ordered Tl3Ta0.5Nb0.5S2Se2 in Cmm2 by DFT-PBE → volume 31.4 Å3/atom
ordered In0.5Al0.5Sb in P-4m2 by DFT-PBEsol → volume 31.8 Å3/atom
Al2 Co1 Cu1 in P4/mmm by DFT-PBEsol → volume 12.1 Å3/atom
ordered Sn0.25Ge0.75 in P3m1 by DFT-r2SCAN → volume 25.8 Å3/atom
K2PtC2 in P-3m1 by DFT-PBE → volume 24.5 Å3/atom
ordered Cs0.5K1.5Ag2TiTe4 in Amm2 by DFT-PBEsol → volume 32.3 Å3/atom
F2 Sn1 in Fm-3m by DFT-PBEsol → volume 16.2 Å3/atom [experiment: F2 Sn1 (P212121): volume 18.11 Å³/atom (diffraction)]
B2 Lu1 Ru3 in P6/mmm by MACE-MPA-0 (machine-learned potential) → volume 13.1 Å3/atom [experiment: volume 12.88 Å³/atom (diffraction)]
cubic inverse perovskite Ca3GeO by DFT (LDA) → volume 19.6 Å3/atom [experiment: volume 21.14 Å³/atom (diffraction)]
Co1 Mo3 Ru3 in R3m by DFT-PBEsol → volume 13.8 Å3/atom
ordered Hf0.5Zr0.5S2 in C2/m by r²SCAN+D3(BJ) → volume 22.4 Å3/atom
pyrite-type PdSe2 by PET-OMat-S (machine-learned potential) → volume 20.7 Å3/atom [experiment: PdSe2 (Pbca): volume 21.20 Å³/atom (diffraction)]
Ag1 Au1 Li7 N3 in R3m by PET-MAD-S 1.6 (machine-learned potential) → volume 11.6 Å3/atom
ordered HfSe1.5S0.5 in Cm by PET-MAD-S 1.6+D3(BJ) (machine-learned potential) → volume 24.5 Å3/atom
gamma′-AlNi3 by MACE-MPA-0 (machine-learned potential) → volume 11.3 Å3/atom
Si3C5 in P-43m by DFT-PBEsol → volume 9.3 Å3/atom